With DFT (PBE), we obtain for InAlPSb (P3m1) an energy of formation of -0.15 eV/atom.

Calculations on neutral F in an interstitial position in LiIO₃ (P6₃) (30-site supercell, all Δμ = 0 relative to the elemental phases) with DFT (PBE) yield a defect formation energy of 0.31 eV.

With DFT-LDA, we obtain for Zn substituting for Ga (site 1 of 3) in ordered In₀.₂₅Ga₀.₇₅S (P3m1) (site fraction 1/12) (remark: doubtful) a net spin moment of the cell of 0.473 μB and a largest spin moment on one atom of 0.086 μB.

With PET-OMat-S (machine-learned potential), we obtain for CaHfNP (R3m) (remark: without LO-TO splitting) a top optical phonon of 438 cm-1.

Calculations on N-phase NaNbO₃ with DFT-LDA yield a calculated widest gap near the Fermi level of 2.704 eV and a calculated gap between filled and empty levels of 2.704 eV. As measured, NaNbO3 (Pbcm) has a band gap of 3.48 eV.

Calculations on CuGaAl (110) (F4̄3m) (8.1 Å thick) with DFT (PBEsol) yield a surface energy of 1.30 J/m2.

With DFT-LDA, we obtain for ZrTi₂N₃ (I4/mmm) a density of states within about 0.4 eV of the Fermi level of 0.408 states/eV per atom.

With DFT (PBE), we obtain for ScBiO₃ (R3c) a lattice constant a of 5.783 Å and a lattice constant c of 14.62 Å.

With HSE06 hybrid DFT, we obtain for neutral S on the Mo site in a sheet of MoS₂ (biaxial strain ε_∥ = -2.4%, cell size 36 atoms) an electron affinity of 5.01 eV.

With DFT-LDA, we obtain for a 2D form of GeBiSbTe₄ (R3m) (2 layers thick) a cleavage energy of 0.28 J/m2.

With PBE+D3(BJ), we obtain for a sheet of In3TeSeS (Cm) (1 layer) an energy of formation of -0.36 eV/atom.

Calculations on rutile WO₂ (P4₂/mnm) with DFT (PBEsol) yield a volume of 10.9 Å³/atom. Experiment gives WO2 (P21/c) a volume of 11.09 Å³/atom (diffraction).